Computed values

Sc2Te3 (Fddd), at 0.5 GPa
functional: HSE06
lattice constant a: 8.264 Å
lattice constant b: 11.66 Å
lattice constant c: 24.68 Å
density: 5.279 g/cm³
mean distance to the nearest neighbour: 2.899 Å
shortest distance from Sc to its first shell of neighbours: 2.895 Å
measured: Sc2Te3 (Fddd): a = 8.222, b = 11.629, c = 24.608 Å (298 K, diffraction, on the paper's own axes); Sc2Te3 (hexagonal) at ambient pressure: density = 5.29 g/cm³ (298 K)

LaCoNb2O7Br (P4/mmm)
functional: v2-sregTM
calculated band gap: 0.00 eV

Fe2Co (I4/mmm)
functional: AM05
density of states within about 0.2 eV of the Fermi level: 0.566 states/eV per atom
mean Fermi velocity: 4.365 10⁵ m/s
spin polarisation near the Fermi level: -45.33 %
largest spin moment on one atom: 2.574 μB

Ta2RuGe2 (P4/mbm), on the lattice of Hf2RuGe2
functional: r2SCAN+SOC
density of states within about 0.2 eV of the Fermi level: 0.367 states/eV per atom